L12 ZrPt3 [Pm-3m], +0.75% biaxial strain in the (001) plane
functional: LDA
V/N: 15.7 Å³/atom
observed: unstrained ZrPt3 (Pm-3m): volume = 15.88 Å³/atom (diffraction)

Zn5HgS2Te4 [P3m1]
functional: Stillinger-Weber (force field)
V/N: 25.9 Å³/atom

ScZr2AgCu2Al3 [Amm2]
functional: PET-OMAD-S (machine-learned potential)
V/N: 17.0 Å³/atom

LaPdMnGe2 [I-4m2], ε_biax = -1% in the (110) plane
functional: r²SCAN
V/N: 19.3 Å³/atom

HfSe2 [P21/c]
functional: MACE-MPA-0 (machine-learned potential)
V/N: 23.0 Å³/atom

RbScGeBr2Cl4 [C2]
functional: vdW-DF-cx
V/N: 31.6 Å³/atom

Nb3Fe [Fm-3m]
functional: HSE06
remark: doubtful: a missing or small moment may come from starting with too little spin, or none
V/N: 15.7 Å³/atom

YSc2GaN [P4/mmm]
functional: r²SCAN
V/N: 18.2 Å³/atom

CuHf3N4 [Pm-3m]
functional: PET-OMAD-S (machine-learned potential)
V/N: 11.0 Å³/atom

ordered Ge0.5Si2.5N4 [F-43m], +0.8% [111] uniaxial strain
functional: PET-OMat-S (machine-learned potential)
V/N: 8.8 Å³/atom

ZrCoAs [F-43m], ε_biax = +2.4% in the (001) plane
functional: PBEsol
V/N: 16.5 Å³/atom

ZrNi4Ag [F-43m], ε_biax = +2.4% in the (001) plane
functional: r²SCAN
V/N: 13.3 Å³/atom

BaSrSnO4 [Cmcm]
functional: SevenNet-0 (machine-learned potential)
V/N: 16.3 Å³/atom

LuSH [P-6m2]
functional: LDA
V/N: 13.1 Å³/atom

Ca2SnPtO6 [C2/m]
functional: r²SCAN
V/N: 11.9 Å³/atom

Bi3AsTe6 [R3m]
functional: MACE-MPA-0+D3(BJ) (machine-learned potential)
V/N: 31.9 Å³/atom